When GaAlO3 [R-3] (+0.8% biaxial strain in the (0001) plane) is calculated with mBJ, the computed minimum direct band gap is 5.605 eV. When GaAlO3 (alloy, R-3c) is measured, the band gap is 6.45 eV (film, XPS energy-loss onset).